| Compound | Symmetry | System | Functional | Remark | Result | experimental value |
|---|---|---|---|---|---|---|
| C₂₀H₁₇ClN₂O₄ | P1, #1 | 2 GPa | MACE-MPA-0+D3(BJ) (machine-learned potential) | - | mean atomic volume 9.1 Å³/atom | C20H17ClN2O4 (P1) at ambient pressure: volume 10.29 Å³/atom (296 K, diffraction) |
| lead tin sulfide (Pb₄Sn₃S₇) | Imm2, #44 | ε_[100] = -3%, uniaxial | PET-OMat-S (machine-learned potential) | - | E_strain 3.757 meV atom⁻¹; uniaxial stress (tension positive) -1.508 GPa | - |
| K2Na3Br5 | C2/m | - | WC | doubtful: it includes the strain energy of another functional's geometry | E_f -1.85 eV per atom | - |
| zirconium tin platinum selenide (ZrSn₂PtSe₈) | P2/m, #10 | 4 GPa | rev-vdW-DF2 | - | mean atomic volume 22.9 Å³/atom | - |
| Sc-Pd-In compound Sc₃Pd₂In₄ | P6̄, #174 | - | PET-OMAD-S (machine-learned potential) | - | lowest ω_opt(Γ) (< 0 if imaginary) 71.98 cm^-1 | - |
| WAu4 | I4/m | - | r²SCAN | - | K0 189 GPa | - |
| SiSTe | P2/m, #10 | - | GGA-PBEsol | - | mean density of states in a window of roughly ±0.2 eV centred on EF 0.180 states/eV per atom | - |
| Mg3S2Se | P63mc | at 2 GPa | GW (G0W0@r2SCAN) | - | calculated Eg (direct) 4.945 eV; median energy of optical transitions 8.789 eV | - |
| BaSrHfS4 | Cmmm | - | BLYP | doubtful | hole effective mass (harmonic mean over directions) 0.858 mₑ | - |
| sodium silver oxide (NaAgO₂) | Pmmm, #47 | - | r²SCAN | - | hole effective mass (harmonic mean over directions) 1.839 mₑ | - |
| barium titanium selenide | P3m1, #156 | - | GGA-PBEsol | - | elastic stiffness c13 40.82 GPa; elastic stiffness c33 72.55 GPa; elastic stiffness c44 28.63 GPa; polycrystalline Poisson's ratio ν (Hill average) 0.338; polycrystalline longitudinal elastic wave velocity vl 3.922 km s⁻¹; S-wave velocity of the polycrystalline material 1.941 km s⁻¹ | - |
| FeGaAl | I4mm | - | GGA-PBEsol | - | Hill-averaged shear modulus GH 99.62 GPa; Young's modulus E in the Hill approximation 247.3 GPa; elastic stiffness c11 252.5 GPa; elastic stiffness c12 117.7 GPa; elastic stiffness c13 118.0 GPa; elastic stiffness c33 224.5 GPa | - |
| Nb-Mn-Pd compound NbMnPd₆ | P4/mmm, #123 | - | LDA | - | net spin moment 0.56 μ_B/atom | - |
| Au-Al-Zn compound Au₂Al₃Zn | Pn3̄m, #224 | - | HSE | - | calculated VBM–CBM gap 0.00 eV | - |
| strontium zirconium tantalum oxide (Sr₂ZrTaO₆) | Fm3̄m, #225 | ε_[110] = -1%, uniaxial | OFR2 | - | mean density of states in a window of roughly ±0.2 eV centred on EF 0.196 states/eV per atom | - |
| C₈H₇SbTe₂ | P2₁, #4 | (001) plane strained biaxially by -1% | r2SCAN+D3(BJ) | - | cell parameter a 3.758 angstrom; unit cell dimension b 11.13 angstrom; c-axis length 12.00 angstrom; calculated density 3.192 g/cm^3; mean NN distance 1.313 angstrom; minimum first-shell coordination distance d_min of Sb 1.777 angstrom | - |
| Ta2MoSi2C5 | P3m1 | - | GGA-PBEsol | - | calculated VBM–CBM gap 0.00 eV | - |
| rubidium cobalt oxide (RbCo₃O₆) | C2/m, #12 | +2% (010) biaxial strain, out-of-plane dimension fixed | BEEF-vdW | - | mean density of states in a window of roughly ±0.2 eV centred on EF 0.658 states/eV per atom; spin polarization near the Fermi level -91.16 %; largest single-site spin moment (m_max) 0.536 μB | - |
| Ag2CuAl6 | Immm | - | r2SCAN+rVV10 | - | mean atomic volume 17.4 Å³/atom | - |
| SiGe₄C₃ | I4̄2m, #121 | - | GGA-PBEsol | - | electron effective mass m* 0.17 mₑ | - |
| Sb₆S₄Se₂Te₃ | Cm, #8 | - | r2SCAN+D3(BJ) | - | calculated VBM–CBM gap 0.42 eV | - |
| cobalt tin bismuth antimonide (CoSnBiSb) | Pm, #6 | - | MACE-MPA-0 (machine-learned potential) | - | E_f 0.30 eV per atom | - |
| Zr-Ru-Fe-Sn compound ZrRuFeSn | F4̄3m, #216 | in the ZrRuFeGe lattice | optPBE-vdW | - | K0 270 GPa | - |
| Zr-Cu-Cd compound ZrCu₄Cd | F4̄3m, #216 | - | GGA-PBEsol | - | mean density of states in a window of roughly ±0.2 eV centred on EF 0.221 states/eV per atom; Hill-averaged shear modulus GH 70.19 GPa; Young's modulus E in the Hill approximation 181.7 GPa; elastic stiffness c11 221.6 GPa; elastic stiffness c12 110.1 GPa; elastic stiffness c44 81.88 GPa | - |